Calculated properties

- Ba2BiTaO6 (P4/mmm, tetragonal), external pressure of 2.5 GPa: LAK N(E) within ~0.2 eV of E_F 0.092 states/eV per atom
- NbW (Pm-3m, cubic): WC N(E) within ~0.2 eV of E_F 0.584 states/eV per atom, avg. Fermi velocity v_F 8.259 10⁵ m/s, Hill shear modulus 86.72 GPa, VRH Young's modulus 233.5 GPa, E − E(Cmmm) 3.44 meV atom⁻¹
- P2Te3 (P2_1/c, monoclinic): PBE+D3(BJ) ΔH_f 0.19 eV/atom
- TbMn2OsSi4 (Cmcm, orthorhombic): PBE ΔH_f -0.49 eV/atom
- K3Re2OBr10 (I4/mmm, tetragonal), -3% [001] uniaxial strain, lateral dimensions fixed: PBEsol (remark: doubtful: the average over energy may be far from the value at the Fermi level itself, and can even change the other way) N(E) within ~0.4 eV of E_F 0.338 states/eV per atom, spin polarization near the Fermi level -39.20 %
- Sr2HfTiO6 (P4/m, tetragonal), (001) plane strained biaxially by -0.75%: PBE out-of-plane strain ε_⊥ for the (001) orientation 0.481 %
- rock-salt NbC: SCAN (remark: without LO-TO splitting) ω_max(Γ) 521 cm⁻¹; vs experiment: zone-centre TO phonon = 17 THz (zone-centre optical mode, TO and LO not distinguished)
- YCuAs2 (P4/nmm, tetragonal): SevenNet-0 (machine-learned potential) ΔH_f -0.83 eV/atom
- TiSn (P6_3mc, hexagonal): MACE-MPA-0 (machine-learned potential) atomic volume 24.1 Å³ per atom
- PbGe3Se4 (Cm, monoclinic): PBEsol (remark: doubtful: the gap is so narrow that the bands may be crossed or inverted) theoretical bandgap energy 0.12 eV
- CsCl-type TiCu: EAM (force field) Hill shear modulus 35.31 GPa, VRH Young's modulus 96.08 GPa, C11 125.3 GPa, C12 109.7 GPa, C44 84.07 GPa, Poisson's ratio (Hill) 0.361; vs experiment: TiCu (amorphous): Poisson's ratio = 0.36 (293 K); TiCu (amorphous): Young's modulus = 98.1 GPa
- VS (Cmcm, orthorhombic), with the lattice vectors of VSe: PBEsol average nearest-neighbor distance ⟨d_NN⟩ 2.529 Å, mean S-site bond distance (CN = 6) 2.562 Å
- Ge11Si (Cm, monoclinic): HSE06 theoretical bandgap energy 0.81 eV
- CuAu-I ordered GaInAs2 (P-4m2), +0.5% biaxial strain in the (001) plane: r2SCAN E(ε) − E(0) 0.347 meV atom⁻¹, average in-plane normal stress (+ tensile, − compressive) 0.486 GPa
- 1T-TiSe2 (P-3m1, trigonal), external pressure of 2 GPa: PBE+D3(BJ) atomic volume 19.7 Å³ per atom; vs experiment: TiSe2 (P-3m1) at ambient pressure: volume = 21.60 Å³/atom (diffraction)
- ordered PtS0.5Se1.5 (P2/m, monoclinic): PBE+D3(BJ) N(E) within ~0.4 eV of E_F 0.222 states/eV per atom, energy relative to the ordered P21/m structure 0.841 meV atom⁻¹
- ordered GaSe0.5S0.5 (P3m1, trigonal): MACE-MPA-0+D3(BJ) (machine-learned potential) ΔH_f -0.65 eV/atom
- Ga2AlN3 (P-3m1, trigonal), external pressure of 8 GPa: PBE (remark: doubtful) m_h* (harmonic average over directions) 0.727 mₑ
- TaNbC (P3m1), -1% uniaxial strain along [1-100]: PBEsol mean lateral strain ε_lat 0.280 %
- CuNi4AlSe8 (F-43m): PET-OMat-S (machine-learned potential) bulk elastic modulus 80 GPa
- Mg2PbSbBr3 (P4/mmm, tetragonal): LDA N(E) within ~0.2 eV of E_F 0.139 states/eV per atom
- SnSe2, sheet, +6% biaxial strain in its plane: HSE06 electron affinity χ 5.27 eV
- β-NaFeO2-type ZnGeN2: WC (remark: doubtful: it includes the strain energy of another functional's geometry) E − E(P21/c) -79.26 meV atom⁻¹
- PbGe2Se3 (P-3m1), +0.8% biaxial strain in the (0001) plane: PBEsol atomic volume 23.8 Å³ per atom